{"formula": "AgCuPt2", "sg": "P4/mmm", "xc": "MACE-MPA-0 (machine-learned potential)", "elastic constant C44 [GPa]": 64.09, "Poisson's ratio (Hill)": 0.354, "longitudinal sound velocity v_l (polycrystalline) [km s⁻¹]": 3.801, "polycrystalline transverse sound velocity [km s⁻¹]": 1.807, "Debye temperature (elastic) [K]": 244.0}
{"formula": "Pd", "sg": "Fm-3m", "case": "at 6 GPa", "xc": "GGA-PBEsol", "elastic constant C44 [GPa]": 87.09, "Poisson's ratio (Hill)": 0.382, "longitudinal sound velocity v_l (polycrystalline) [km s⁻¹]": 5.031, "polycrystalline transverse sound velocity [km s⁻¹]": 2.196, "Debye temperature (elastic) [K]": 305.3, "lab value": "Pd (Fm-3m) at ambient pressure: Poisson's ratio = 0.393 (polycrystal, 291 K, pure, cast), longitudinal speed of sound = 4.68 km/s (polycrystal), transverse speed of sound = 1.932 km/s (polycrystal, 293 K), Debye temperature = 274 K (compiled low-temperature limit); Pd (fcc, Fm-3m) at ambient pressure: C44 = 71.6 GPa"}
{"formula": "PtSnO2", "sg": "R-3m", "xc": "PET-OMat-S (machine-learned potential)", "elastic constant C44 [GPa]": 17.02, "Poisson's ratio (Hill)": 0.413, "longitudinal sound velocity v_l (polycrystalline) [km s⁻¹]": 3.813, "polycrystalline transverse sound velocity [km s⁻¹]": 1.467, "Debye temperature (elastic) [K]": 200.3}
{"formula": "cubic BaCl2", "sg": "Fm-3m", "xc": "GGA-PBEsol", "elastic constant C44 [GPa]": 10.82, "Poisson's ratio (Hill)": 0.330, "longitudinal sound velocity v_l (polycrystalline) [km s⁻¹]": 3.741, "polycrystalline transverse sound velocity [km s⁻¹]": 1.886, "Debye temperature (elastic) [K]": 198.9}